Calculated properties

crystal; space group; case; expt.; theory; remark; result
sodium vanadium selenide Na3VSe4; Immm; -; -; GGA-PBEsol; -; mean electron mass 1.56 m_e
titanium nickel tin (TiNiSn); F-43m; on the lattice of ZrNiSn; unstrained TiNiSn (F-43m): bulk modulus 124.9 GPa; r²SCAN; -; bulk modulus 83 GPa
C8H24N6NiO4; P-1; -; -; LDA+U; doubtful; mean electron mass 6.83 m_e
Nb2TaBa4LiO12; I4/mmm; -; -; DFT-LDA; doubtful: it includes the strain energy of another functional's geometry; energy of formation -3.22 eV/atom
magnesium molybdenum nitride Mg3MoN4; Pmn21; +1.5% biaxial strain in the (010) plane, other dimensions held; -; r²SCAN; -; "energy relative to the unstrained cell 4.697 meV/atom; mean in-plane stress, positive in tension 4.087 GPa"
B19 VPt; Pmma; at 2.5 GPa; VPt (P4/mmm) at ambient pressure: volume 14.08 Å³/atom (diffraction); GGA-PBEsol; -; volume 13.7 Å³/atom
Zn3BeS3Se; Cm; -; -; N12; -; energy of formation -0.73 eV/atom
Ni3Pt2Ga intermetallic; Cmmm; -; -; PET-OMat-S (machine-learned potential); -; "shear modulus (Hill average) 70.54 GPa; Young's modulus (Hill average) 189.3 GPa; Poisson's ratio (Hill average) 0.342; longitudinal speed of sound in a polycrystal 4.652 km/s; transverse speed of sound in a polycrystal 2.279 km/s; elastic Debye temperature 324.4 K"